ScTi3N4 (space group No. 65) by r²SCAN → V/N 10 Å3/atom
AgCd4Sc(BF4)4F12 (space group No. 2) by HSEsol → V/N 14 Å3/atom
Sr3Lu(BO3)3 (space group No. 173) by HSE06 → V/N 13 Å3/atom
Rh2TiIn (space group I4/mmm) by r²SCAN → V/N 15 Å3/atom
RhGaAl (space group No. 216) by r²SCAN → V/N 17 Å3/atom
full-Heusler Rh2MnSn by r²SCAN → V/N 15 Å3/atom [lab value: volume = 15.27 Å³/atom (diffraction)]
Ti2Tl2C (space group P-3m1) by r²SCAN+rVV10 → V/N 17 Å3/atom
sodium bismuth disulfide (space group No. 141) by r²SCAN → V/N 23 Å3/atom
NiZrN2 (space group No. 166) by r²SCAN → V/N 11 Å3/atom
Sc2Zr5O13 (space group No. 146) by r²SCAN → V/N 11 Å3/atom
Co15Ni3Pb (space group No. 147) by r²SCAN → V/N 12 Å3/atom
Na2AlO2 (space group R-3m) by r²SCAN → V/N 12 Å3/atom